Q: What does PBE+D3(BJ) give for a neutral O vacancy (next to 4 Sn) in MgSn2O3 in P21/m (24 atoms per supercell, pure elements as reference)?
A: The formation energy is 3.83 eV.

Q: What does DFT (PBEsol) give for TaGe2 in P6222?
A: The volume is 15.8 Å^3/atom.
In experiments on TaGe2 (P6222), the volume is 15.79 Å³/atom (diffraction).

Q: What does DFT (PBEsol) give for B1 ZnO(110) (film thickness 10.7 Å) (remark: doubtful: it includes the strain energy of another functional's geometry)?
A: The E_surf is 1.62 J/m2.

Q: What does DFT (PBE) give for the (100) surface of GaAl4As5 in Imm2 (8.0 Å film)?
A: The ionization potential (IP) is 5.28 eV.

Q: What does DFT (PBEsol) give for an Au-on-Cu substitution in MoSi2-type CuZr2 (sublattice concentration 1/9)?
A: The D(E) averaged from about 0.4 eV below to about 0.4 eV above EF is 0.705 states/eV per atom.

Q: What does rVV10 give for MnZnCl4 in C2/m (remark: doubtful)?
A: The average electron effective mass is 1.33 m₀.

Task: estimate the PBE+D3(BJ) result for a Zr-on-Sn substitution (site 2 of 2) in MoReSn2S8 in Pmm2 (sublattice concentration 1/4).
Answer: unit-cell parameter a 3.267 angstrom, b-axis lattice constant 11.88 angstrom, cell parameter along the c axis 6.111 angstrom, average distance from the dopant site to its 6 nearest neighbors 2.579 angstrom and change in average atomic volume -1.889 %

Q: What does DFT (r2SCAN) give for bcc Ba?
A: The isotropic Poisson ratio (VRH) is 0.212, the polycrystalline longitudinal sound velocity is 2.174 km/s, the transverse wave speed cT in a polycrystalline solid is 1.314 km/s and the Debye characteristic temperature from elastic data is 107.6 K.
Measurements on it find a Poisson's ratio of 0.28 (bcc), a longitudinal speed of sound of 2080 m/s (295 K), a transverse speed of sound of 1160 m/s, or 1.16 km/s (W type (bcc)) and a Debye temperature of 110 K (bcc).

Q: What does DFT (PBEsol) give for ordered Mg0.25Cd0.75O in Pm?
A: The volume is 15.1 Å^3/atom.

Task: estimate the PBE+D3(BJ) result for P substituting for S in WS2 in P63/mmc (1 in 16).
Answer: unit-cell parameter a 3.165 angstrom, cell parameter along the c axis 11.95 angstrom, average distance from the dopant site to its 3 nearest neighbors 2.417 angstrom and change in average atomic volume -0.818 %

Task: estimate the DFT (PBE) result for Si substituting for In in InBP2 in P3m1 (25% Si).
Answer: unit-cell parameter a 3.582 angstrom, cell parameter along the c axis 6.324 angstrom, average distance from the dopant site to its 4 nearest neighbors 2.315 angstrom and change in average atomic volume -4.303 %

Q: What does DFT (PBE) give for NiCuAl2 in P4/mmm?
A: The volume is 12.7 Å^3/atom.

Q: What does DFT (PBE) give for the (111) surface of MoIr3 in Pm-3m (6.7 Å film) (remark: doubtful: it includes the strain energy of another functional's geometry)?
A: The E_surf is 2.40 J/m2.

Task: estimate the DFT (r2SCAN) result for In substituting for Al (site 3 of 3) in TiTaAl6 in Cmmm (1 in 24).
Answer: D(E) averaged from about 0.4 eV below to about 0.4 eV above EF 0.304 states/eV per atom

Q: What does PET-MAD-S 1.6+D3(BJ) (machine-learned potential) give for a sheet of ordered WS1.5Se0.5 in P2/m (thickness of 2 layers)?
A: The cleavage energy is 0.50 J/m2.

Q: What does DFT (PBEsol) give for a neutral P-on-In antisite (site 2 of 3) in In3AlN3P in Pm (32-atom cell)?
A: The average outward displacement of the defect's nearest neighbors is -0.407 angstrom and the largest displacement of a host atom is 0.923 angstrom.

Q: What does vdW-DF-cx give for the (010) surface of Ga3NPAs in Cm (5.5 Å film)?
A: The theoretical band gap is 0.65 eV.

Task: estimate the DFT (PBE) result for Sc2PtZn(110) in Fm-3m (film thickness 9.3 Å).
Answer: WF 3.65 eV

Q: What does r²SCAN+rVV10 give for a sheet of rucklidgeite (PbBi2Te4) in R-3m (1 ML)?
A: The CBM depth below vacuum is 4.30 eV.

Q: What does DFT (PBEsol) give for RuIrO4 in P-421m?
A: The D(E) averaged from about 0.4 eV below to about 0.4 eV above EF is 0.490 states/eV per atom.

Q: What does DFT (PBEsol) give for PtAu in P-6m2?
A: The unit-cell parameter a is 2.779 angstrom and the cell parameter along the c axis is 4.784 angstrom.

Task: estimate the r²SCAN+rVV10 result for WGe2(100) in I4/mmm (film thickness 6.7 Å).
Answer: D(E) averaged from about 0.2 eV below to about 0.2 eV above EF 0.728 states/eV per atom

Task: estimate the DFT (PBEsol) result for a (100) film of NbWSi4 (thickness ≈ 8 Å, indexed as {001} in the underlying tetragonal cell).
Answer: theoretical band gap 0.00 eV

Task: estimate the PET-OMat-S (machine-learned potential) result for AuCu3Sn4 in C2/m (remark: without LO-TO splitting).
Answer: highest optical phonon frequency at Γ 211 cm-1

Task: estimate the rev-vdW-DF2 result for a Bi-on-Sn substitution (next to 6 S) in SnSSe in P3m1 (sublattice concentration 1/8) (remark: doubtful).
Answer: total magnetization of the cell 0.253 μ_B and largest on-site spin moment 0.017 μ_B

Q: What does DFT (r2SCAN) give for rock-salt ZrC(110) in Fm-3m (film thickness 11.6 Å)?
A: The D(E) averaged from about 0.2 eV below to about 0.2 eV above EF is 0.315 states/eV per atom.

Task: estimate the DFT (LDA) result for an In-on-Ge substitution (site 1 of 2) in HfGe2SiO8 in Pmmm (sublattice concentration 1/6) (remark: doubtful: the moment doesn't fit the electron count, so bands are partly filled on this k-mesh).
Answer: theoretical width of the largest electronic gap close to EF 1.477 eV and theoretical ε(lowest unoccupied) − ε(highest occupied) 0.000 eV

Q: What does PET-OMAD-S (machine-learned potential) give for a neutral native Si interstitial in Al8C3Si3 in P1 (28 atoms per supercell, pure elements as reference)?
A: The formation energy is 0.72 eV.

Q: What does DFT (PBE) give for Cd2MgZn3O6 in Cm?
A: The average nearest-neighbor distance around Zn (CN = 4) is 2.025 angstrom and the average nearest-neighbor distance around Mg (CN = 4) is 1.997 angstrom.

Q: What does DFT (r2SCAN) give for MnP(001) in Pnma (film thickness 8.7 Å)?
A: The magnetization M is 1.02 μ_B/atom.

Q: What does DFT (PBEsol) give for ordered Ga0.5In1.5O3 in R3?
A: The theoretical band gap is 1.31 eV.

Task: estimate the DFT (PBEsol) result for a (11-20) film of CoPdNi (~8 Å thick).
Answer: magnetization M 0.96 μ_B/atom